As measured, C6H8N2 (P21/c) has a volume of 9.28 Å³/atom (183 K, diffraction). When monoclinic C6H8N2 (space group No. 14) is calculated with SevenNet-0+D3(BJ) (machine-learned potential), the V/N is 8.5 Å³ per atom.